TiGeTe in P4/nmm
functional: DFT (PBEsol)
volume: 18.8 Å³ per atom

RbLiO in P21/m
functional: r2SCAN+rVV10
mass per unit volume: 3.51 g/cm^3
cohesive energy: 3.32 eV per atom

ScNbN2 in P63/mmc
functional: PBEsol, Reuss's bound at 300 K
PBEsol-calculated K_Reuss at 300 K: 274 GPa

KCuSe in P63/mmc
functional: r2SCAN, of the electrons alone, at long wavelengths
optical anisotropy Δn: 0.851
refractive index: 2.539

CoGa3 in P42/mnm
functional: DFT (r2SCAN)
mass per unit volume: 7.28 g/cm^3
energy relative to competing phases: -31 meV per atom
cohesive energy: 3.50 eV per atom
electronic density of states at the Fermi level N(E_F): 0.20 per eV per atom

Tl2CaS2 in P-3m1
functional: DFT (r2SCAN)
magnetic moment per atom: 0.00 Bohr magnetons per atom

Sc2B2S in P-6m2
functional: DFT (r2SCAN)
volume: 12.9 Å³ per atom

BaCu6P2 in P4/mmm
functional: PBEsol, quasi-harmonic to first order
direction-averaged linear CTE at 300 K from PBEsol: 16.5 ×10⁻⁶ K⁻¹
average α_L (PBEsol, 300–1000 K): 17.2 ×10⁻⁶ K⁻¹
PBEsol Grüneisen parameter γ at 300 K: 1.65
PBEsol thermal pressure coefficient at 300 K: 4.14 MPa/K

CaB3C4N in P-6m2
functional: hybrid DFT (HSE06)
volume: 11.6 Å³ per atom

BaTaNbO6 in Pc
functional: DFT (r2SCAN)
mass per unit volume: 6.74 g/cm^3
cohesive energy: 6.92 eV per atom

WOBr4 in I4
functional: r2SCAN+rVV10
total (electronic + ionic) dielectric constant: 9.0

AgPb2InS4 in P2/m
functional: DFT (r2SCAN)
magnetic moment per atom: 0.00 Bohr magnetons per atom

BiSI in Pnma
functional: a calculation of effective masses (r2SCAN on HSE06+D3's structure, without spin-orbit coupling)
m_h* along the lightest direction: 0.65 m0
largest principal effective mass of holes: 1.59 m0
energy separation between the highest and second-highest valence bands at the VBM k-point: 0.06 eV
smallest splitting between the lowest and next conduction bands near the conduction band minimum: 0.00 eV
minimum energy spacing between the highest and second-highest valence bands near the band edge: 0.00 eV
mean m* of the heavier charge carrier (r²SCAN): 0.93 m0

Li3Cu2S3 in R-3m
functional: r2SCAN+rVV10
magnetic moment per atom: 0.00 Bohr magnetons per atom

BaZn2(PO4)2 in P21/c
functional: r2SCAN, of the electrons alone, at long wavelengths
refractive index: 1.624
optical anisotropy Δn: 0.018

YScS3 in Cmcm
functional: r2SCAN+rVV10
formation energy: -2.33 eV per atom

BaB2S4 in I422
functional: r2SCAN+rVV10
volume: 21.1 Å³ per atom
lab value: BaB2S4 (Cc): volume = 20.99 Å³/atom (diffraction)

CsAuO2 in Cmcm
functional: hybrid DFT (HSE06)
theoretical direct band gap: 3.75 eV
theoretical E_g^SOC: 3.43 eV
mass per unit volume: 6.03 g/cm^3
energy relative to competing phases: -103 meV per atom

LiTiRhSn in F-43m
functional: an independent-particle absorption spectrum (r2SCAN, shifted to HSE06's gap)
IPA optical dielectric constant: 17.37
zero-frequency birefringence at the independent-particle level: 0.000
long-wavelength refractive index (IPA): 4.17
variation of the optical absorption onset with polarisation: 0.00 eV
theoretical offset of the absorption edge above E_g: 0.46 eV

TlCl in Pm-3m
functional: r2SCAN, of the electrons alone
optical anisotropy Δn: 0.000
refractive index: 2.262
lab value: refractive index = 2.247 (at 589 nm, 298 K)

La3InS6 in Pnn2
functional: DFT (r2SCAN)
energy relative to competing phases: -8 meV per atom

ZnGeCl4 in P21/c
functional: DFT (r2SCAN)
optical dielectric constant: 3.41

Ca3SnS4 in Pm-3m
functional: r2SCAN+rVV10
mass per unit volume: 3.29 g/cm^3
energy relative to competing phases: 26 meV per atom
cohesive energy: 4.77 eV per atom

LiScMg2Sn2 in P-4m2
functional: DFT (r2SCAN)
volume: 25.5 Å³ per atom